{"compound": "ε-FeSi", "space_group": "P213", "method": "r2SCAN", "theoretical smallest direct gap [eV]": 0.249, "experiment": "smallest direct gap = 0.08 eV (single crystal, 4.2 K, infrared reflectivity and THz spectroscopy)"}
{"compound": "rhombohedral TiBaO3", "space_group": "#160", "method": "GW (G₀W₀@LDA)", "theoretical smallest direct gap [eV]": 4.787, "experiment": "TiBaO3 (P4mm): smallest direct gap = 3.05 eV (298 K, optical absorption)"}
{"compound": "MoW3SSe7", "space_group": "#156", "method": "GFN1-xTB (tight binding)", "volume [Å³ per atom]": 18.8}
{"compound": "rock salt LiCl", "system": "biaxial ε_∥ = +3%, (111) plane", "method": "r2SCAN", "theoretical band gap [eV]": 6.93, "experiment": "unstrained LiCl (NaCl structure, Fm-3m): band gap = 9.4 eV"}
{"compound": "Al2O3", "space_group": "#160", "system": "uniaxial [0001] strain of +2.4%, laterally clamped", "method": "GW (G₀W₀@PBE)", "theoretical smallest direct gap [eV]": 6.188, "experiment": "unstrained Al2O3 (α, R-3c): band gap = 8.8 eV (300 K)"}
{"compound": "8H-ZnS", "method": "PBE+U", "hole mass (harmonic mean over directions) [m_e]": 0.444, "experiment": "ZnS (phase not stated): hole mass = 0.59 m_e"}
{"compound": "Cs2Ge2Cl3Br3", "space_group": "#99", "method": "PBE", "hole mass (harmonic mean over directions) [m_e]": 0.066}
{"compound": "Al2InSc3N6", "space_group": "#99", "system": "+1.6% (001) biaxial strain, out-of-plane dimension fixed", "method": "PBE", "mean distance to the nearest neighbour [Å]": 2.089, "shortest distance from N to its first shell of neighbours [Å]": 2.037, "longest distance from N to its first shell of neighbours [Å]": 2.489}